Simulation summary

Ba2CaSi6 (P-3m1); PBEsol; electronic density of states near the Fermi level (within about 0.2 eV) 0.300 states/eV per atom
DySnPBr (R3m); rVV10; ⟨v_F⟩ 1.170 10⁵ m/s; largest local spin magnetic moment μ_spin 4.338 Bohr magnetons
alpha-Si3N4, (0001)-plane biaxial strain: -1%; PBEsol; calculated E_g (direct) 4.707 eV; vs measured: unstrained Si3N4 (P31c): optical gap = 5.6 eV (powder, diffuse reflectance edge)
ordered Pt2Ge0.25Si0.75 (P2/m); PET-OMAD-S (machine-learned potential); K_0 211 GPa
PtRhCu2 (C2/m); PBEsol; average distance from the Rh site to its 12 nearest neighbors 2.636 Å
Ga4Se3S (P3m1), P3m1 order with 0% unlike pairs; PBE+D3(BJ); calculated band gap 0.95 eV
gray As (R-3m), -2.4% [1-100] uniaxial strain; SevenNet-l3i5+D3(BJ) (machine-learned potential); lowest zone-centre optic mode frequency (negative when imaginary) 169.7 cm⁻¹
ordered PtGe0.125Si0.875 (Pm); SevenNet-0 (machine-learned potential); lowest zone-centre optic mode frequency (negative when imaginary) -28.22 cm⁻¹
GeSi2O6 (C222), -0.8% [001] uniaxial strain; rigid-ion Morse (force field); average volume per atom 14.9 A^3/atom
ordered CuGa0.5Al0.5O2 (P-3m1), lattice parameters set to Cu2InAlO4 values; rSCAN (remark: doubtful); directional harmonic mean hole mass ⟨1/m_h*⟩⁻¹ 4.025 m_0
CsCl-type RuSi, (110)-plane biaxial strain: +3%; r2SCAN (remark: doubtful); electronic density of states near the Fermi level (within about 0.2 eV) 0.114 states/eV per atom
AlHg (P-6m2); PET-MAD-S 1.6 (machine-learned potential) (remark: doubtful: it relaxed to a cell whose proportions differ from the given one's by over 8%); lowest zone-centre optic mode frequency (negative when imaginary) 100.4 cm⁻¹